Task: estimate the PBEsol result for a Ni2YB2C(100) slab (#139) (3.5 Å film).
Answer: work function 4.40 eV

Q: What does PBE+D3(BJ) give for an ultrathin sheet of GaTlS2 (#156) (4 layers) (remark: doubtful)?
A: The work function is 6.57 eV.

Task: estimate the LDA result for the (010) surface of FeB-type TiSi (Pnma) (5.4 Å film).
Answer: work function 4.10 eV

Q: What does r2SCAN give for the (001) surface of CoNiAl2 (P21) (9.1 Å film)?
A: The work function is 4.45 eV.

Q: What does r2SCAN give for a β1-AlCu3(110) slab (8.3 Å film)?
A: The work function is 4.71 eV.

Q: What does PBEsol give for a 1T-PtTe2(11-20) slab (4.1 Å film)?
A: The work function is 4.24 eV.
Experiment gives PtTe2 (1T, P-3m1) a work function of 4.65 eV (single crystal, (001) face, ultraviolet photoelectron spectroscopy).

Q: What does PBE give for a Zr2HfN3(001) slab (#139) (6.9 Å film)?
A: The work function is 2.13 eV.

Q: What does RPBE give for the (010) surface of orthorhombic PtSi (Pnma) (7.3 Å film)?
A: The work function is 4.77 eV.
In experiments on PtSi (Pnma), the work function is 5.4 eV (approximate mid-value of reported values).